Calculations on W2TcAsSe5 [Cm] with optB86b-vdW yield a volume of 20.2 Å³ per atom. Calculations on CdGeO₆Te [#149] with HSE06 yield a volume of 12.0 Å³ per atom. With r2SCAN, we obtain for AlPtZr [#62] a volume of 17.7 Å³ per atom. With r2SCAN+rVV10, we obtain for Li₃NbO₄ [#42] a volume of 8.9 Å³ per atom. In experiments on Li3NbO4 (C2/m), the volume is 9.48 Å³/atom (300 K, diffraction). With r2SCAN, we obtain for SrMg2SiH2 [P-3m1] a volume of 19.1 Å³ per atom. Calculations on Cu2CdBr4 [I-4] with r2SCAN yield a volume of 27.3 Å³ per atom. With r2SCAN+D4, we obtain for AuSiP [R3m] a volume of 20.0 Å³ per atom. Calculations on Nb₃S₆Sb [#189] with r2SCAN yield a volume of 20.5 Å³ per atom.